{"formula": "FeSi-type RuSi", "case": "cobalt substituting for silicon (Co_Si), site fraction 1/16", "xc": "MN12-SX", "computed widest gap in the density of states around EF [eV]": 0.238, "computed E_gap (HOMO-LUMO) [eV]": 0.238, "total spin magnetic moment of the cell [Bohr magnetons]": 5, "largest atomic spin magnetic moment [Bohr magnetons]": 2.581, "lab value": "undoped RuSi (P213): band gap 0.26 eV (electrical transport)"}
{"formula": "Hf3PtS4Se4", "sg": "Cm", "case": "neutral missing sulfur atom (V_S) (site 1 of 4), 24-atom supercell", "xc": "HSE06+D3(BJ)", "computed widest gap in the density of states around EF [eV]": 1.192, "computed E_gap (HOMO-LUMO) [eV]": 1.192}